Computed values

We ran SevenNet-0 (machine-learned potential) on Hf4BO3 in Pm-3m (on the lattice of Hf4BN3) and found that its polycrystalline longitudinal elastic wave velocity v_l is 5.260 km s⁻¹, its speed of sound (shear waves, polycrystal) is 2.328 km s⁻¹ and its elastic Debye temperature θ_D is 339.5 K. When Cs2LiYI6 in Fm-3m, no. 225 is calculated with MS-PBEl (remark: doubtful), the harmonic average of the effective mass of holes over crystal directions is 1.100 m0. When Zr3N4 (cubic Th3P4 type, I-43d) is measured, the band gap is 1.6 eV (direct; spectroscopy combined with theory, soft X-ray spectroscopy). We ran LAK on zirconium(IV) nitride in Fd-3m, no. 227 and found that its theoretical E_g (direct) is 1.362 eV. When Na2CdPbO4 in P2/m, no. 10 is calculated with WC, the formation energy per atom is -1.44 eV atom⁻¹. As measured, PbCO3 (Pnma) at ambient pressure has a band gap of 4.4 eV. We ran revPBE0 on lead carbonate in Pmmn, no. 59 (at a pressure of 2 GPa) and found that its theoretical E_g (direct) is 6.066 eV. We ran r2SCAN meta-GGA on ZnAlAsSe in R3m, no. 160 and found that its B_0 is 70 GPa. In the lab, CO2 (alpha-CO2 (cubic), Pa-3) shows a highest zone-centre phonon of 2344 cm⁻¹ (film, 65 K, infrared transmission spectroscopy). We ran rVV10 on carbon dioxide in P4_2/mnm, no. 136 (remark: without LO-TO splitting) and found that its highest phonon wavenumber at q = 0 (without LO–TO splitting) is 2274 cm-1. We ran DD-r2SCANH on calcium metaborate in Cccm, no. 66 and found that its photon energy at which the absorption coefficient reaches 10 μm⁻¹ is 11.45 eV, its power reflection coefficient at 589 nm is 5.111 %, its index of refraction n for 589 nm light is 1.584, its imaginary refractive index (589 nm) is 0.000, its index of refraction n for 193 nm light is 1.661 and its imaginary refractive index (193 nm) is 0.000. We ran rMS-RPBEl on Au2InSb in P4/mmm, no. 123 and found that its density of states within about 0.2 eV of the Fermi energy is 0.376 states/eV per atom and its mean Fermi velocity ⟨v_F⟩ is 10.76 10⁵ m/s. We ran SCAN on Sc3IrZn2 in P4/mmm, no. 123 and found that its density of states within about 0.4 eV of the Fermi energy is 0.576 states/eV per atom. When Ti4NbCo5 in P4/mmm, no. 123 (biaxially strained by -0.8% in the (100) plane) is calculated with DFT (PBEsol) (remark: doubtful), the magnetic moment is 0.00 μB per atom. We ran HSE06 hybrid DFT on ZrTiV3Ni in R3m, no. 160 (at the lattice parameters of ZrTiV3Ir) and found that its density of states within about 0.2 eV of the Fermi energy is 0.705 states/eV per atom.